{"formula": "NaH", "sg": "Fm-3m", "case": "at 3 GPa", "xc": "PBEsol", "VRH Poisson's ratio": 0.209, "polycrystalline longitudinal sound velocity [km s⁻¹]": 6.555, "transverse sound velocity vt of the polycrystalline aggregate [km s⁻¹]": 3.975, "Debye temperature (elastic) [K]": 564.8}
{"formula": "face-centered cubic platinum", "case": "+1.2% (001) biaxial strain", "xc": "EAM (force field)", "mean atomic volume [Å^3/atom]": 15.2, "lab value": "unstrained Pt (Fm-3m): volume 15.08 Å³/atom (diffraction)"}
{"formula": "MgZnO2", "sg": "P-4m2", "xc": "PBEsol", "conduction-band effective mass [mₑ]": 0.26}
{"formula": "γ-TiAl", "sg": "P4/mmm", "case": "1 + 1 superlattice", "xc": "PBEsol", "resistivity ρ at 300 K [micro-ohm cm]": 19.7, "lab value": "TiAl (phase not stated): resistivity 48.5 μΩ cm (fused sample)"}
{"formula": "rhombohedral barium titanate", "case": "+1.5% uniaxial strain parallel to [0001]", "xc": "PBEsol", "conduction-band effective mass [mₑ]": 1.03, "lab value": "unstrained BaTiO3 (P4mm): electron mass 6.5 m_e"}
{"formula": "rocksalt rubidium chloride", "case": "at 0.5 GPa", "xc": "PBE", "polycrystalline shear modulus in the Voigt-Reuss-Hill approximation [GPa]": 8.16, "VRH Young's modulus [GPa]": 21.06, "single-crystal elastic constant C11 [GPa]": 38.22, "single-crystal elastic constant C12 [GPa]": 6.07, "single-crystal elastic constant C44 [GPa]": 4.99, "lab value": "RbCl (Fm-3m) at ambient pressure: C44 4.7 GPa (295 K); RbCl (cubic, Fm-3m) at ambient pressure: Young's modulus 21 GPa (polycrystal, 293 K); RbCl (rock salt, Fm-3m) at ambient pressure: shear modulus 7.73 GPa (300 K, Hill average from single-crystal stiffnesses, ultrasonic pulse), C11 36.45 GPa (single crystal), C12 6.2 GPa (single crystal)"}
{"formula": "Al2GaBN4", "sg": "I-42m, No. 121", "xc": "revTPSS", "harmonic mean of the directional hole effective masses [mₑ]": 0.581}
{"formula": "ordered K1.75Na0.25O", "sg": "P-43m, No. 215", "xc": "PBE", "mean atomic volume [Å^3/atom]": 21.7}